DFT results

tetragonal GaAl$_4$N$_2$P$_3$ (I$\bar{4}$m2, #119) / DFT (PBEsol) / volume: 15.7 A^3/atom
cubic RuPt$_3$ (Pm$\bar{3}$m, #221) / BEEF-vdW / volume: 15.4 A^3/atom
trigonal V$_2$TeSe$_3$ (P$\bar{3}$m1, #164) / rVV10 / volume: 22.2 A^3/atom
Co4Mn3Fe (Im-3m) / DFT (r2SCAN) / volume: 11.5 A^3/atom
tetragonal La$_2$O$_2$Se (I4/mmm, #139) / DFT (r2SCAN) / volume: 20.6 A^3/atom; vs measured: La2O2Se (P-3m1): volume = 20.44 Å³/atom (diffraction)
trigonal Ga$_2$AlAs$_3$ (P$\bar{3}$m1, #164) / MS1 / volume: 18.6 A^3/atom
RaBe2As2 (I4/mmm) / hybrid DFT (HSE06) / volume: 20.4 A^3/atom
monoclinic Nb$_4$Pt (C2/m, #12) / DFT (r2SCAN) / volume: 17.2 A^3/atom
tetragonal CdSiN$_2$ (I$\bar{4}$2d, #122) / BEEF-vdW / volume: 12.2 A^3/atom
tetragonal HfTiGe$_2$O$_8$ (I$\bar{4}$, #82) / DFT (PBEsol) / volume: 9.8 A^3/atom
rhombohedral Sr$_3$VPO$_8$ (R3m, #160) / SevenNet-0 (machine-learned potential) / volume: 14.0 A^3/atom
monoclinic Sr$_2$SnO$_2$SeS (Cm, #8), (100) biaxial strain, ε = +0.5% / PET-OMAD-S (machine-learned potential) / volume: 20.5 A^3/atom
cubic Hg$_3$PtSn$_8$ (Pm$\bar{3}$m, #221) / DFT (PBEsol) / volume: 26.7 A^3/atom
zinc blende BeS, (001) biaxial strain, ε = -3% / PET-OMat-S (machine-learned potential) / volume: 14.0 A^3/atom
triclinic LiF$_2$ (P$\bar{1}$, #2) / PBEsol+D3 / volume: 10.9 A^3/atom
KMg2Cd2As3 (R-3m) / DFT (LDA) / volume: 24.1 A^3/atom